DFT results

C6H13NO4 (space group P2/c); r2SCAN+rVV10; band gap pressure coefficient -48.6 meV/GPa; theoretical band gap volume deformation potential 0.54 eV; theoretical volume deformation potential of the minimum direct band gap 0.56 eV; bulk modulus (K) 11.0 GPa
ammonium dithiocarbamate (space group Pca2_1); r2SCAN+rVV10; band gap pressure coefficient -80.2 meV/GPa; theoretical band gap volume deformation potential 1.27 eV; theoretical volume deformation potential of the minimum direct band gap 1.32 eV; bulk modulus (K) 15.9 GPa
Cs4Ti3S14 (space group C2/c); r2SCAN+rVV10; band gap pressure coefficient -44.0 meV/GPa; theoretical band gap volume deformation potential 0.92 eV; theoretical volume deformation potential of the minimum direct band gap 0.92 eV; bulk modulus (K) 20.9 GPa
Zn3GaB6PO12 (space group R3m); r2SCAN meta-GGA; band gap pressure coefficient 39.7 meV/GPa; theoretical band gap volume deformation potential -7.87 eV; theoretical volume deformation potential of the minimum direct band gap -7.87 eV; bulk modulus (K) 198 GPa
Cu2MoSe4 (space group P-42m); r2SCAN+rVV10; band gap pressure coefficient -87.9 meV/GPa; theoretical band gap volume deformation potential 2.07 eV; theoretical volume deformation potential of the minimum direct band gap -0.39 eV; bulk modulus (K) 23.6 GPa
Li2GeVO5 (space group P4/nmm); r2SCAN+U; band gap pressure coefficient -6.2 meV/GPa; theoretical band gap volume deformation potential 0.61 eV; theoretical volume deformation potential of the minimum direct band gap 0.37 eV; slope of ln(magnetic moment) vs. ln(volume) 0.18; bulk modulus (K) 98.2 GPa
β-titanium tribromide; r2SCAN+U+rVV10; band gap pressure coefficient -26.6 meV/GPa; theoretical band gap volume deformation potential 0.36 eV; theoretical volume deformation potential of the minimum direct band gap 0.36 eV; slope of ln(magnetic moment) vs. ln(volume) 0.21; bulk modulus (K) 13.5 GPa
NaVCl4 (space group C2/c); r2SCAN+U+rVV10; band gap pressure coefficient -96.5 meV/GPa; theoretical band gap volume deformation potential 0.92 eV; theoretical volume deformation potential of the minimum direct band gap 0.94 eV; slope of ln(magnetic moment) vs. ln(volume) 0.01; bulk modulus (K) 9.6 GPa
La3Cu3As4 (space group I-43d); r2SCAN meta-GGA; band gap pressure coefficient 8.6 meV/GPa; theoretical band gap volume deformation potential -0.71 eV; theoretical volume deformation potential of the minimum direct band gap -0.71 eV; bulk modulus (K) 83.2 GPa
bismuth copper oxysulfide (space group P4/nmm); r2SCAN meta-GGA; band gap pressure coefficient 45.9 meV/GPa; theoretical band gap volume deformation potential -4.30 eV; theoretical volume deformation potential of the minimum direct band gap -5.62 eV; bulk modulus (K) 93.5 GPa
Ba2Cu2AlF11 (space group P32); r2SCAN meta-GGA; band gap pressure coefficient -6.9 meV/GPa; theoretical band gap volume deformation potential 0.43 eV; theoretical volume deformation potential of the minimum direct band gap 0.42 eV; slope of ln(magnetic moment) vs. ln(volume) 0.01; bulk modulus (K) 61.7 GPa
MgCr3O9 (space group Cc); r2SCAN+U; band gap pressure coefficient -7.2 meV/GPa; theoretical band gap volume deformation potential 0.16 eV; theoretical volume deformation potential of the minimum direct band gap 0.17 eV; slope of ln(magnetic moment) vs. ln(volume) -0.17; bulk modulus (K) 22.8 GPa
Na2MoO2F4 (space group P2_1/c); r2SCAN meta-GGA; band gap pressure coefficient 14.3 meV/GPa; theoretical band gap volume deformation potential -0.38 eV; theoretical volume deformation potential of the minimum direct band gap -0.31 eV; bulk modulus (K) 26.3 GPa
strontium germanate (space group P2_1/c); r2SCAN meta-GGA; band gap pressure coefficient 8.9 meV/GPa; theoretical band gap volume deformation potential -0.39 eV; theoretical volume deformation potential of the minimum direct band gap -0.77 eV; bulk modulus (K) 44.1 GPa [expt.: SrGeO3 (Pm-3m): bulk modulus 203 GPa (powder, synchrotron X-ray diffraction at 22-55 GPa)]
Rb2MnBr4 (space group I4/mmm); r2SCAN+U+rVV10; band gap pressure coefficient 100 meV/GPa; theoretical band gap volume deformation potential -2.10 eV; theoretical volume deformation potential of the minimum direct band gap -0.16 eV; slope of ln(magnetic moment) vs. ln(volume) 0.09; bulk modulus (K) 21.0 GPa
Ag2InAsSe4 (space group P1); r2SCAN+rVV10; band gap pressure coefficient -115 meV/GPa; theoretical band gap volume deformation potential 4.50 eV; theoretical volume deformation potential of the minimum direct band gap 3.19 eV; bulk modulus (K) 39.2 GPa
Cs2RbPaSe4 (space group P2/m); r2SCAN+rVV10; band gap pressure coefficient 22.2 meV/GPa; theoretical band gap volume deformation potential -0.58 eV; theoretical volume deformation potential of the minimum direct band gap -0.43 eV; bulk modulus (K) 26.1 GPa
MgBe2N2 (space group P-3m1); r2SCAN meta-GGA; band gap pressure coefficient 16.0 meV/GPa; theoretical band gap volume deformation potential -3.17 eV; theoretical volume deformation potential of the minimum direct band gap -11.7 eV; bulk modulus (K) 198 GPa
ZnGa4As4S (space group R3m); r2SCAN meta-GGA; band gap pressure coefficient 88.1 meV/GPa; theoretical band gap volume deformation potential -6.39 eV; theoretical volume deformation potential of the minimum direct band gap -6.39 eV; bulk modulus (K) 72.6 GPa
cyanuric chloride (space group C2/c); r2SCAN+rVV10; band gap pressure coefficient -148 meV/GPa; theoretical band gap volume deformation potential 1.83 eV; bulk modulus (K) 12.4 GPa
SrBi2ZrO6 (space group R3); r2SCAN meta-GGA; band gap pressure coefficient -7.0 meV/GPa; theoretical band gap volume deformation potential 0.39 eV; theoretical volume deformation potential of the minimum direct band gap 1.16 eV; bulk modulus (K) 56.1 GPa
terbium monobromide (space group R-3m); r2SCAN+rVV10 (remark: 4f levels left out; 4f moments left out); band gap pressure coefficient -4.8 meV/GPa; theoretical band gap volume deformation potential 0.13 eV; theoretical volume deformation potential of the minimum direct band gap -0.47 eV; slope of ln(magnetic moment) vs. ln(volume) -0.01; bulk modulus (K) 27.1 GPa
CaGe(PO4)2 (space group C2/c); r2SCAN meta-GGA; band gap pressure coefficient 59.0 meV/GPa; theoretical band gap volume deformation potential -4.85 eV; bulk modulus (K) 82.2 GPa
Sr3Sn2O7 (space group Cmcm); r2SCAN meta-GGA; band gap pressure coefficient 72.3 meV/GPa; theoretical band gap volume deformation potential -9.99 eV; theoretical volume deformation potential of the minimum direct band gap -10.3 eV; bulk modulus (K) 138 GPa
NaIn(AsO4)F (space group C2/c); r2SCAN meta-GGA; band gap pressure coefficient 63.7 meV/GPa; theoretical band gap volume deformation potential -4.34 eV; theoretical volume deformation potential of the minimum direct band gap -4.34 eV; bulk modulus (K) 68.1 GPa
BaScSe2F (space group P4/mmm); r2SCAN meta-GGA; band gap pressure coefficient -10.0 meV/GPa; theoretical band gap volume deformation potential 0.66 eV; theoretical volume deformation potential of the minimum direct band gap -0.03 eV; bulk modulus (K) 66.2 GPa
GdNbO4 (space group I41/a); r2SCAN meta-GGA; band gap pressure coefficient 0.5 meV/GPa; theoretical band gap volume deformation potential -0.06 eV; theoretical volume deformation potential of the minimum direct band gap -0.81 eV; slope of ln(magnetic moment) vs. ln(volume) 0.02; bulk modulus (K) 134 GPa [expt.: GdNbO4 (C2/c): bulk modulus 164 GPa (powder, high-pressure X-ray diffraction)]
Be3Mn4Si3O12S (space group P-43n); r2SCAN+U; band gap pressure coefficient 11.7 meV/GPa; theoretical band gap volume deformation potential -1.41 eV; theoretical volume deformation potential of the minimum direct band gap -1.61 eV; slope of ln(magnetic moment) vs. ln(volume) 0.07; bulk modulus (K) 121 GPa [expt.: bulk modulus 111 GPa (helvite, single crystal, single-crystal compression)]
LiLa2RuO6 (space group P2_1/c); r2SCAN meta-GGA; band gap pressure coefficient -14.7 meV/GPa; theoretical band gap volume deformation potential 1.49 eV; theoretical volume deformation potential of the minimum direct band gap 1.49 eV; slope of ln(magnetic moment) vs. ln(volume) 0.15; bulk modulus (K) 101 GPa
LiFeF6 (space group P4_2nm); r2SCAN+U; band gap pressure coefficient -2.7 meV/GPa; theoretical band gap volume deformation potential 0.08 eV; theoretical volume deformation potential of the minimum direct band gap 0.82 eV; slope of ln(magnetic moment) vs. ln(volume) 0.06; bulk modulus (K) 28.9 GPa
beta-copper pyrovanadate; r2SCAN meta-GGA; band gap pressure coefficient -37.2 meV/GPa; theoretical band gap volume deformation potential 2.57 eV; theoretical volume deformation potential of the minimum direct band gap 2.73 eV; slope of ln(magnetic moment) vs. ln(volume) 0.00; bulk modulus (K) 69.2 GPa [expt.: bulk modulus 53.9 GPa (single crystal, single-crystal X-ray diffraction in helium)]
NH6AsO4 (space group I-42d); r2SCAN meta-GGA; band gap pressure coefficient 58.6 meV/GPa; theoretical band gap volume deformation potential -1.24 eV; theoretical volume deformation potential of the minimum direct band gap -1.43 eV; bulk modulus (K) 21.2 GPa